HSE06 hybrid DFT run on CaGaSiH (P3m1), +1.5% biaxial strain in the (0001) plane finished: computed band gap Eg = 0.5 eV
HSE06 hybrid DFT run on antifluorite Rb2S (Fm-3m), -1.2% biaxial strain in the (110) plane finished: computed band gap Eg = 3.0 eV
WC run on V (Im-3m) finished: computed band gap Eg = 0.0 eV [observed: band gap 0 eV (a metal, no gap)]
LDA (VWN) run on Ge2STe (R3m) finished: computed band gap Eg = 0.5 eV
HSE06 hybrid DFT run on zinc blende cadmium telluride (No. 216), -1.5% biaxial strain in the (110) plane, other dimensions held finished: computed band gap Eg = 1.4 eV [observed: unstrained CdTe (F-43m): band gap 1.45 eV (298 K)]
HSE06@PBE run on sphalerite zinc selenide finished: computed band gap Eg = 2.4 eV [observed: band gap 2.7 eV (zincblende, 298 K)]
DFT-LDA run on tetragonal RuNbN (No. 129) finished: computed band gap Eg = 0.0 eV
revPBE run on MoSi2-type Ti2Pd (I4/mmm), +0.75% biaxial strain in the (001) plane finished: computed band gap Eg = 0.0 eV
HSE06 hybrid DFT run on cubic boron phosphide finished: computed band gap Eg = 2.1 eV [observed: band gap 2.0 eV (298 K)]
r2SCAN meta-GGA run on B2 MgLa finished: computed band gap Eg = 0.0 eV [observed: band gap 0 eV (a metal, no gap)]
PBE0@PBE run on zinc-blende CdS (F-43m) finished: computed band gap Eg = 2.7 eV [observed: band gap 2.41 eV (cubic)]
HSEsol run on tetragonal TiSi3C4 (No. 115), +2% biaxial strain in the (001) plane, other dimensions held finished: computed band gap Eg = 1.9 eV
DFT-LDA run on zinc blende aluminum phosphide, +0.8% biaxial strain in the (110) plane finished: computed band gap Eg = 1.4 eV [observed: unstrained AlP (zincblende, F-43m): band gap 2.45 eV (298 K, indirect)]
HSE06@PBE run on trigonal MgCdSe2 (No. 156), on the lattice of MgZnSe2 finished: computed band gap Eg = 2.6 eV
GW (G₀W₀@PBE) run on 2H-tin disulfide (No. 164) finished: computed band gap Eg = 2.0 eV [observed: band gap 2.31 eV]
rSCAN run on cubic NaPF6 (sodium hexafluorophosphate) (No. 225), +4.5% biaxial strain in the (001) plane, other dimensions held finished: computed band gap Eg = 8.1 eV